| compound | space group | method | result | lab value |
|---|---|---|---|---|
| NiTa2O6 | P42/mnm | DFT-r2SCAN | calculated least direct gap 2.44 eV | - |
| hambergite (Be2BO4H) | - | B3LYP | volume 8.4 Å³ per atom | volume = 8.27 Å³/atom (diffraction) |
| cubic zinc sulphide | - | rVV10 | longitudinal speed of sound 5.33 km/s; transverse speed of sound 2.84 km/s; Debye temperature 342 K | longitudinal speed of sound = 5.38 km/s (sphalerite, isotropic polycrystalline average), transverse speed of sound = 2.78 km/s (from the shear modulus and density), Debye temperature = 300 K (zincblende, 300 K) |
| CsOs2O6 | Fd-3m | vdW-DF2 | lattice constant a 10.408 Å | a = 10.149 Å (β-pyrochlore) |
| europium difluoride (EuF2) | Fm-3m, #225 | r2SCAN0 | bulk modulus 78 GPa | bulk modulus = 64.4 GPa (fluorite, single crystal, 300 K, adiabatic, from single-crystal constants, ultrasonic pulse) |
| Ga4Pb4GeS12 | P-42_1c, #114 | revPBE+D3 | lattice constant a 12.597 Å; lattice constant c 5.993 Å | a = 12.673, c = 6.128 Å (293 K, diffraction) |
| AuCu3-type Pd3Lu | - | B3LYP | volume 17.6 Å³ per atom | volume = 16.35 Å³/atom (diffraction) |
| C14 Mn2Nb | - | vdW-DF-cx | volume 12.8 Å³ per atom | - |